trigonal NdCdOBr3 in P-3m1, No. 164, temperature: 300
functional: r2SCAN+rVV10
mean lattice thermal conductivity with one isotope of each element at 300 K by the Boltzmann equation in r2SCAN: 3.60 W/(m K)
share of the heat-carrying phonons' scattering that is by four-phonon collisions at 300 K by the Boltzmann equation in r2SCAN: 12 %
free path beyond which half of the heat is carried at 300 K by the Boltzmann equation in r2SCAN: 33.7 nm

Cs2Na3(CN2)2(N3) in Fmm2
functional: GGA-PBEsol
electronic permittivity: 3.08
lowest optical vibration at Γ: 46 cm⁻¹
highest vibration at Γ, with the longitudinal shift: 2168 cm⁻¹
frequency of Na in step with its own copies: 155 cm⁻¹

rhombohedral InTe in R-3m, No. 166
functional: r2SCAN, averaged at 300 K
mean hole mass: 0.29 mₑ
measured: InTe (tetragonal, I4/mcm): hole mass = 0.26 m_e

CuScO2 in Pnnm, no spin
functional: r2SCAN meta-GGA
theoretical least direct gap: 1.39 eV
measured: CuScO2 (3-layer polytype, R-3m): optical gap = 3.88 eV (powder, UV-vis absorption spectra)

cubic ZrNi3H4 in P-43m, No. 215
functional: r2SCAN meta-GGA
net magnetic moment: 0.00 μB/atom

Rb4(TeO3)Te in P3m1
functional: an independent-particle absorption spectrum (r2SCAN, shifted to HSE06's gap)
birefringence at 589 nm: 0.081
refractive index at 589 nm: 1.99
theoretical height of the onset of absorption above the band gap: 0.04 eV

TiCu4Sn in F-43m
functional: r2SCAN+rVV10
density: 8.41 g/cm³
energy above competing phases: 90 meV/atom
cohesive energy: 4.20 eV/atom
states at Fermi level: 0.40 per eV per atom

CsTl3(TeO3)2 in P21
functional: r2SCAN+rVV10
theoretical band gap: 2.94 eV

tetragonal K2Mn2AsP in P4mm, No. 99
functional: r2SCAN meta-GGA
density: 3.42 g/cm³
energy above competing phases: 3 meV/atom
cohesive energy: 3.09 eV/atom

monoclinic Ac2MgHfO6 in P21/c, No. 14
functional: r2SCAN meta-GGA
density: 9.18 g/cm³
cohesive energy: 6.83 eV/atom

tetragonal CsMgP in P4/nmm, No. 129
functional: DD-r2SCANH with spin-orbit coupling
theoretical band gap: 2.38 eV

RbPt2B2 in C2/m
functional: GGA-PBEsol
density: 7.92 g/cm³
states at Fermi level: 0.19 per eV per atom

1T-Ta2CS2 in P-3m1
functional: phonons alone in PBEsol, at 300 K
mean free path of electrons at 300 K: 4.9 nm

trigonal BaPb3Sn2 in P-3m1, No. 164
functional: r2SCAN meta-GGA
volume: 32.5 Å³/atom

tetragonal BaGe4 in I4/mmm, No. 139
functional: r2SCAN meta-GGA
share of sunlight that a flat surface absorbs: 35 %
plasmonic quality −ε1/ε2 at 800 nm: 0.76
reflectance at 800 nm: 66 %
transmittance of daylight through a film 10 nm thick: 26 %

monoclinic RbSc5Te8 in C2/m, No. 12
functional: r2SCAN+rVV10
net magnetic moment: 0.00 μB/atom